First-principles data

Within PBE+U, SrSnTi2O6 in I-42m (remark: doubtful) is found to have a hole eff. mass (directional harmonic avg.) of 0.811 m_e.

orthorhombic Mo1 Te4 Ti1 in Pmn21, #31 was studied in r²SCAN+rVV10, where its electronic density of states near the Fermi level (within about 0.4 eV) equals 0.522 states/eV per atom.

Within DFT (PBE), a sheet of HfS2 (+2.25% biaxial strain in its plane) is found to have an average electron effective mass of 0.49 m_e.

hexagonal N3 Nb2 V1 in P-6m2, #187 was studied in DFT (PBEsol), where its ΔHf equals -1.30 eV atom⁻¹.

monoclinic ordered Sn0.25Ge0.75S in Pm, #6 was studied in optB88-vdW, where its volume per atom equals 23.2 Å³/atom.

Ge2BiSbTe5 in Cm (+1% biaxial strain in the (010) plane) was studied in DFT (PBE), where its a equals 13.92 Å, its lattice parameter b equals 6.158 Å, its unit cell dimension c equals 9.826 Å, its volumetric mass density equals 6.102 g/cm³, its average nearest-neighbour interatomic distance equals 2.850 Å and its d_min(Te–first shell) equals 2.727 Å.

cementite-type Pd3P (-0.8% uniaxial strain along [010]) was studied in r2SCAN meta-GGA, where its volume per atom equals 14.7 Å³/atom. As measured, unstrained Pd3P (Pnma) has a volume of 14.35 Å³/atom (diffraction).

tetragonal Ba3 Mo2 O7 in I4/mmm, #139 was studied in DFT (PBE), where its electronic density of states near the Fermi level (within about 0.4 eV) equals 0.375 states/eV per atom.